Simulation summary

PBEsol predicts that FeCo4Mn (space group P6/mmm) has a density of states within about 0.2 eV of the Fermi level of 1.581 states/eV per atom, a spin polarisation near the Fermi level of -16.20 %, a largest spin moment on one atom of 2.536 μB and an orbital moment of the most magnetic element of 0.007 μB. PBEsol gives CsY2TlTe4 (space group P-6m2) an electron effective mass of 0.49 m_e. PET-OMAD-S (machine-learned potential) gives NbVReMoB4 (space group Amm2) a volume of 10.0 Å³/atom. LDA gives Sc2ZrCo3 (space group P4/mmm) a largest spin moment on one atom of 0.000 μB. PBEsol gives YAu4Ag2 (space group I4/mmm) a density of states within about 0.2 eV of the Fermi level of 0.536 states/eV per atom. PBEsol predicts that LaScAl2O6 (space group P4/mmm) (at 6 GPa) has a volume of 9.8 Å³/atom. HLE17 predicts that SO2Cl2 (space group Fdd2) (at 2 GPa) (remark: doubtful) has an electron effective mass of 1.92 m_e. PBEsol predicts that Zr8Co3Cu (space group C222) has a volume of 17.7 Å³/atom. RPA@PBEsol predicts that VNi (space group Amm2) (remark: doubtful: it includes the strain energy of another functional's geometry) has a formation energy of -0.10 eV/atom. r2SCAN+D4 gives C7H3F2N (space group P2_1/m) a formation energy of -0.28 eV/atom. HSE06@PBE gives In2AlN3 (space group P3m1) (+1.5% uniaxial strain along [0001]) a calculated band gap of 1.20 eV. rev-vdW-DF2 predicts that In2Ga2Te3S3 (space group Cm) has a formation energy of -0.43 eV/atom. PBEsol predicts that AgCuIn (space group I4/mmm) has a formation energy of 0.06 eV/atom. MACE-MPA-0+D3(BJ) (machine-learned potential) predicts that C2H6Cl5SeTa (space group Cmc2_1) (strained +2.25% in shear between [001] and [100]) has an energy relative to the unstrained cell of -0.032 meV/atom and a shear stress of -0.043 GPa. r2SCAN predicts that SrMg2Ti2O7 (space group P1) has a formation energy of -3.26 eV/atom. PET-OMAD-S (machine-learned potential) predicts that BAlPSb (space group P-4m2) has a shear modulus (Hill average) of 35.41 GPa, a Young's modulus (Hill average) of 93.61 GPa, an elastic constant C11 of 139.3 GPa, an elastic constant C12 of 43.81 GPa, an elastic constant C13 of 67.46 GPa and an elastic constant C33 of 161.5 GPa. LDA predicts that Ti2CoRuGe2 (space group Pmc21) has a density of states within about 0.4 eV of the Fermi level of 0.715 states/eV per atom. In the lab, Li2ZrF6 (P-31m) shows a volume of 11.09 Å³/atom (diffraction). WC gives trigonal lithium hexafluorozirconate a volume of 11.2 Å³/atom. PBEsol+DMFT predicts that W2V2STe7 (space group P3m1) (+2% isotropic strain within the (0001) plane) has a calculated band gap of 0.00 eV. SevenNet-l3i5 (machine-learned potential) gives Ir3Si4 (space group C2/m) a lowest optical phonon at the zone centre (negative if imaginary) of 62.30 cm⁻¹. HSE06 gives Si5S6 (space group C2/m) ([100] axis strained by +1.6%, remaining dimensions unchanged) a calculated band gap of 0.00 eV. r2SCAN-L predicts that Ti4Ni (space group I4/m) has a calculated band gap of 0.00 eV. mBEEF gives Ba2FePbO6 (space group P4/mmm) a density of states within about 0.2 eV of the Fermi level of 0.075 states/eV per atom, a spin polarisation near the Fermi level of 27.87 % and a largest spin moment on one atom of 3.290 μB. r2SCAN+D4 gives P4N6O (space group Pnnm) an electron effective mass of 0.63 m_e.